Computed values

crystal & symmetry & system & functional & remark & result & measured \\
\hline
beta-MoGe2 & I4/mmm & -0.5% biaxial strain in the (001) plane & r2SCAN+rVV10 & - & DOS within ~0.2 eV of E_F 0.190 states/eV per atom; mean Fermi speed 4.078 10⁵ m/s & - \\
bcc sodium & - & - & GGA-PBEsol & - & DOS within ~0.2 eV of E_F 0.457 states/eV per atom; mean Fermi speed 10.71 10⁵ m/s; modulus of rigidity (Hill average) 2.82 GPa; aggregate Young's modulus Y (VRH) 7.55 GPa; stiffness matrix element C11 8.83 GPa; stiffness matrix element C12 7.38 GPa & shear modulus = 2.52 GPa (bcc), Young's modulus = 6.79 GPa (bcc), C11 = 7 GPa (single crystal, 300 K), C12 = 6.1 GPa (single crystal, 300 K) \\
VWN₂ & No. 123 & 2.5 GPa & revPBE & - & DOS within ~0.2 eV of E_F 0.711 states/eV per atom & - \\
FeMnSr₂O₆ & No. 123 & - & GGA-PBE & doubtful & DOS within ~0.2 eV of E_F 0.214 states/eV per atom; spin polarization near E_F 23.81 % & - \\
ZrCe & No. 166 & ε_biax = +0.5% in the (0001) plane & GGA-PBEsol & - & DOS within ~0.2 eV of E_F 2.422 states/eV per atom; mean Fermi speed 2.686 10⁵ m/s; strain-induced change in total energy 0.301 meV per atom; mean biaxial stress (tension positive) 0.577 GPa & - \\
Pd₂LaSi₂ & No. 139 & - & MS2 & - & DOS within ~0.2 eV of E_F 0.516 states/eV per atom & - \\
erbium niobate & No. 119 & ε_biax = -2% in the (001) plane & GGA-PBEsol & doubtful: the average over energy may be far from the value at the Fermi level itself, and can even change the other way & DOS within ~0.2 eV of E_F 1.075 states/eV per atom & - \\
Fe3Co3Si2 & R3m & -4.5% biaxial strain in the (0001) plane, other dimensions held & GGA-PBEsol & doubtful & DOS within ~0.2 eV of E_F 0.605 states/eV per atom; spin polarization near E_F -26.25 % & - \\
NbMoS2Se2 & P3m1 & on the lattice of TiMoS2Se2 & r2SCAN+rVV10 & - & DOS within ~0.2 eV of E_F 0.447 states/eV per atom & - \\
δ′-niobium nitride & No. 194 & - & r²SCAN & - & DOS within ~0.2 eV of E_F 0.301 states/eV per atom; mean Fermi speed 4.226 10⁵ m/s; modulus of rigidity (Hill average) 175.9 GPa; aggregate Young's modulus Y (VRH) 446.6 GPa; stiffness matrix element C11 467.2 GPa; stiffness matrix element C12 277.5 GPa & NbN (hexagonal epsilon-NbN, P63/mmc): shear modulus = 200.5 GPa (ceramic, 300 K, ultrasonic interferometry); NbN (hexagonal): Young's modulus = 480 GPa \\
WNbS₄ & - & 2D form, at the lattice parameters of NbWSe₄ & r²SCAN & - & DOS within ~0.2 eV of E_F 0.357 states/eV per atom & - \\
CrAgTe₂ & No. 164 & - & GGA-PBEsol & - & DOS within ~0.2 eV of E_F 0.296 states/eV per atom; mean Fermi speed 4.279 10⁵ m/s; spin polarization near E_F 60.62 %; maximum atom-resolved spin moment 3.130 μB & - \\
Cu3Se2 & P-421m & +1% biaxial strain in the (001) plane & DFT-LDA & - & DOS within ~0.2 eV of E_F 0.828 states/eV per atom & - \\
Al₄Pt & No. 12 & 10 GPa & rSCAN & - & DOS within ~0.2 eV of E_F 0.280 states/eV per atom & - \\
GaCu₂Sr & No. 166 & - & GGA-PBE & - & DOS within ~0.2 eV of E_F 0.481 states/eV per atom; mean Fermi speed 6.281 10⁵ m/s & - \\
tungsten triselenide & No. 221 & - & GGA-PBE & - & DOS within ~0.2 eV of E_F 0.719 states/eV per atom; mean Fermi speed 5.646 10⁵ m/s & - \\
WReTe4 & P-6m2 & - & GGA-PBE & - & DOS within ~0.2 eV of E_F 0.574 states/eV per atom & - \\
SnC5Si2 & P3m1 & - & GFN1-xTB (tight binding) & - & DOS within ~0.2 eV of E_F 0.062 states/eV per atom; modulus of rigidity (Hill average) 92.28 GPa; aggregate Young's modulus Y (VRH) 241.6 GPa; stiffness matrix element C11 333.1 GPa; stiffness matrix element C12 151.9 GPa; stiffness matrix element C13 115.3 GPa & - \\
CdCoO3 & P4/mmm & at 8 GPa & GGA-PBE & - & DOS within ~0.2 eV of E_F 0.636 states/eV per atom; spin polarization near E_F -74.73 %; maximum atom-resolved spin moment 1.571 μB & - \\
nickel disilicide & No. 225 & under uniaxial strain of +2.4% in the [001] direction & RPBE & - & DOS within ~0.2 eV of E_F 0.307 states/eV per atom; mean Fermi speed 6.832 10⁵ m/s; strain-induced change in total energy 1.669 meV per atom; uniaxial stress (tension positive) 1.643 GPa & - \\
Sc2GaPAs2 & P-6m2 & - & GGA-PBEsol & - & DOS within ~0.2 eV of E_F 0.337 states/eV per atom & - \\
CdPdLi₂ & No. 225 & at the lattice parameters of Li₂PdAg & DFT-LDA & - & DOS within ~0.2 eV of E_F 0.299 states/eV per atom & - \\
FeCo & No. 13 & - & GGA-PBEsol & - & DOS within ~0.2 eV of E_F 0.940 states/eV per atom; spin polarization near E_F -63.64 %; maximum atom-resolved spin moment 2.595 μB & FeCo (CuZn type, Pm-3m): ordered moment = 3 μB (for Fe, ordered state) \\
NiPtFeRe & No. 47 & at the lattice parameters of MnFePtNi & GGA-PBE & - & DOS within ~0.2 eV of E_F 1.495 states/eV per atom; spin polarization near E_F -2.78 %; maximum atom-resolved spin moment 2.195 μB & - \\
Cr₃Hf₂CN₄ & No. 166 & - & GGA-PBEsol & - & DOS within ~0.2 eV of E_F 0.529 states/eV per atom; spin polarization near E_F 40.20 %; maximum atom-resolved spin moment 2.325 μB & - \\
AuCu3Sn4 & P-3m1 & - & r²SCAN & - & DOS within ~0.2 eV of E_F 0.330 states/eV per atom & - \\
AuCoGe₂ & No. 31 & under uniaxial strain of -4.5% in the [100] direction & GGA-PBE & - & DOS within ~0.2 eV of E_F 0.405 states/eV per atom; strain-induced change in total energy 5.812 meV per atom; uniaxial stress (tension positive) -2.158 GPa & - \\
LaLu₃B & No. 221 & - & DFT-LDA & - & DOS within ~0.2 eV of E_F 1.171 states/eV per atom & - \\
Sn₂Ag₃Cu₃ & No. 99 & 10 GPa & r2SCAN+D3(BJ) & - & DOS within ~0.2 eV of E_F 0.268 states/eV per atom & - \\
Ti₄H₅ & No. 111 & - & GGA-PBEsol & - & DOS within ~0.2 eV of E_F 0.562 states/eV per atom & - \\
MoWO₆ & No. 123 & 4 GPa & GGA-PBEsol & - & DOS within ~0.2 eV of E_F 0.075 states/eV per atom & - \\
AlBP₂ & No. 12 & 8 GPa & optB88-vdW & - & DOS within ~0.2 eV of E_F 0.234 states/eV per atom & - \\